First-principles data

According to r²SCAN+rVV10, KSe3 (C2) has a bulk modulus of 14 GPa. At the r²SCAN+rVV10 with independent particles and HSE06's gap, at long wavelengths level, MoI3 (Pmmn) shows a static birefringence Δn (IPA) of 0.275 and a static refractive index in the independent-particle approximation of 2.45. According to r²SCAN, Ca4Tm9H4O8F15 (P63mc) has a bulk modulus of 126 GPa. At the r²SCAN+rVV10 level, ThMo6Te3Se5 (R3) shows a mass density of 7.88 g/cm3 and a cohesive energy of the solid of 4.89 eV atom⁻¹. According to r²SCAN, L12 TaCo3 (Pm-3m) has a net spin moment of 0.46 μ_B/atom. At the r²SCAN level, InGaAsP (I212121) shows a net spin moment of 0.00 μ_B/atom. According to PBEsol, RbGaSi7Te12 (P1) has a formation energy of -0.12 eV atom⁻¹. At the r²SCAN+U level, Ba6Ni5O15 (R32) (temperature: 300) (remark: without scattering by spins) shows a r2SCAN+U Boltzmann-transport lattice thermal conductivity κl along the highest-κ direction at 300 K of 2.58 W/m·K, an average lattice thermal conductivity of the isotopically pure crystal at 300 K (BTE, r2SCAN+U) of 2.15 W/m·K, a r2SCAN+U phonon thermal conductivity in the a direction at 300 K from Boltzmann transport theory of 1.93 W/m·K, a lattice thermal conductivity along the b axis at 300 K (BTE, r2SCAN+U) of 1.93 W/m·K and a κph ∥ c (300 K, BTE, r2SCAN with Hubbard U) of 2.58 W/m·K. At the r²SCAN level, Ni2Zn2Ga (P-3m1) (spin-orbit: if heavy) shows a r2SCAN resistivity of a square wire of width 8 nm at 300 K, including any spin-orbit correction of 17.6 μΩ·cm. According to PBEsol, PaGeSb (P4/nmm) has a V/N of 23.9 A^3/atom. According to rev-vdW-DF2, Ta2Pb2CS2 (R-3m) has a net spin moment of 0.00 μ_B/atom. At the r²SCAN level, Ba2Pb (Fm-3m) shows a shear modulus of 10 GPa and a Young's modulus (Y) of 26 GPa. At the G0W0 from r²SCAN (with r²SCAN's spin-orbit coupling added) level, Al(SeO4)F (C2/c) shows a calculated lowest direct G₀W₀ quasiparticle gap including SOC of 7.71 eV and a calculated G₀W₀+SOC gap difference Eg(direct) − Eg(fundamental) of 0.00 eV. At the r²SCAN level, CsK2Fe8Te8 (Cm) shows a bulk modulus of 25 GPa. At the r²SCAN+rVV10 with the gap of HSE06, with independent particles level, W3MoB4Se11S (P-3m1) shows a maximum principal index of refraction at λ = 1550 nm of 3.41. At the r²SCAN+rVV10 level, Cd5Se4S (P3m1) shows a max. principal κL (300 K, BTE, r2SCAN) of 4.78 W/m·K. At the r²SCAN+U level, Ca4FeAl5Si6O24(OH)2 (Pm) shows a lowest zone-centre optical mode frequency of 66 1/cm. According to r²SCAN, Be2SnGeP4 (P2221) has a net spin moment of 0.00 μ_B/atom. According to r²SCAN, Cs2ZnTiO4 (I-4) has a formation energy of -2.37 eV atom⁻¹. According to HSE06, HfAs2O7 (P63/m) has a formation energy of -1.98 eV atom⁻¹. At the r²SCAN level, LiSr2AgB2S6 (P21/c) shows a bulk modulus of 34 GPa. At the r²SCAN+rVV10 level, AlSi2Se6 (I-42d) (remark: the magnetic order is undecided) shows a net spin moment of 0.11 μ_B/atom. At the r²SCAN+U level, NiV2O5 (Cmcm) shows a largest local moment of 1.68 μB, a saturation magnetization of 0.00 T and an energy gain of the FM state over the most stable alternative spin configuration of -2 meV per magnetic atom. At the r²SCAN level, ScTaO4 (P21/c) (remark: without LO-TO splitting) shows a highest-frequency Γ mode without LO–TO splitting of 865 1/cm. According to r²SCAN, La2O2(O2) (C2/m) has a bulk modulus of 128 GPa. At the r²SCAN, from the elastic constants level, LiLa2O2(AsO4) (P2/c) shows a longitudinal sound velocity vl (polycrystalline average) of 5.44 km s⁻¹, a shear-wave speed in the polycrystal of 2.75 km s⁻¹ and an elastic Debye temperature of 370 K. According to r²SCAN, AgCd2AlTe4 (I-4) has a net spin moment of 0.00 μ_B/atom. At the r²SCAN+rVV10 level, alpha-GeSe (Pnma) shows a sliding barrier ΔE_slide of 6.22 meV/Å² and an interlayer slip barrier (harder-to-shear interface if there are two) of 6.22 meV/Å². According to HSE06, Tm2SnS5 (Imm2) (remark: 4f levels left out) has a calculated band-gap energy of 2.57 eV. According to r²SCAN, Ba3C6NF2 (R3m) has a bulk modulus of 87 GPa. At the r²SCAN level, MoON (Pmn21) shows a net spin moment of 0.00 μ_B/atom. According to HSE06, 2H-AgGaO2 has a calculated band-gap energy of 2.09 eV. Measurements on AgGaO2 (R-3m) find an optical gap of 2.38 eV (optical onset).